Calculated properties

formula & space group & system & method & remark & volume [Å³ per atom] & measured \\
\hline
B2 YRh & Pm-3m & - & DFT-LDA & - & 18.8 & volume = 19.77 Å³/atom (diffraction) \\
2H delafossite CuInO$_{2}$ & - & - & WC & - & 13.9 & CuInO2 (R-3m): volume = 13.60 Å³/atom (diffraction) \\
WSTe & F-43m & - & PET-OMAD-S (machine-learned potential) & - & 21.8 & - \\
SrPd$_{2}$Ge$_{2}$ & I4/mmm, #139 & - & GGA-PBEsol & - & 19.5 & - \\
α-Ga & - & - & PET-OMAD-S (machine-learned potential) & - & 19.1 & volume = 19.59 Å³/atom (diffraction) \\
B2 ScAg & - & +1% strain applied along the [001] axis & r2SCAN meta-GGA & - & 19.9 & unstrained ScAg (Pm-3m): volume = 19.86 Å³/atom (diffraction) \\
alpha-Sc & - & - & DFT-LDA & - & 22.5 & volume = 24.81 Å³/atom (diffraction) \\
CuAu-type InGaP$_{2}$ & - & (001) biaxial strain, ε = +2% & rSCAN & - & 23.3 & - \\
Mo & Im$\bar{3}$m, #229 & - & GGA-PBEsol & - & 15.3 & volume = 15.57 Å³/atom (diffraction) \\
AlB2-type MoB$_{2}$ & - & at 20 gigapascals & PET-OMAD-S (machine-learned potential) & - & 8.1 & MoB2 (P6/mmm) at ambient pressure: volume = 8.14 Å³/atom (diffraction) \\
B2 PdCu & - & - & r2SCAN meta-GGA & - & 13.2 & volume = 13.34 Å³/atom (diffraction) \\
CuAu-ordered GaAlN2 & P-4m2 & - & MS2 & - & 11.1 & - \\
zinc-blende AlAs & - & - & GFN1-xTB (tight binding) & - & 21.7 & volume = 22.67 Å³/atom (diffraction) \\
delta-Al$_{3}$Ni$_{2}$ & - & +3% strain applied along the [0001] axis & SevenNet-0 (machine-learned potential) & - & 13.9 & - \\
Cs$_{2}$GeCl$_{6}$ & Fm$\bar{3}$m, #225 & - & r²SCAN+rVV10 & - & 29.0 & volume = 29.56 Å³/atom (diffraction) \\
YHf$_{2}$B$_{6}$ & R$\bar{3}$m, #166 & - & GGA-PBEsol & - & 10.4 & - \\
TiNbCN & I4$_{1}$md, #109 & - & GGA-PBE & - & 10.6 & - \\
NiCuAl$_{2}$ & R3m, #160 & - & EAM (force field) & doubtful: it relaxed to a cell whose proportions differ from the given one's by over 8% & 14.1 & - \\
MoTaC$_{2}$ & R3m, #160 & - & r2SCAN meta-GGA & - & 13.3 & - \\
RuO$_{2}$ & P4$_{2}$/mnm, #136 & - & GFN1-xTB (tight binding) & - & 10.6 & volume = 10.45 Å³/atom (diffraction) \\
TiNiSi & F$\bar{4}$3m, #216 & -1.2% strain applied along the [001] axis & GGA-PBEsol & - & 13.9 & unstrained TiNiSi (Pnma): volume = 13.19 Å³/atom (diffraction) \\
ScAlN$_{2}$ & P4/nmm, #129 & - & GGA-PBEsol & - & 9.9 & - \\
SrRh$_{2}$ & Fd$\bar{3}$m, #227 & - & DFT-LDA & - & 18.1 & - \\
WMoIrCu & Pmm2, #25 & - & r2SCAN meta-GGA & - & 14.3 & - \\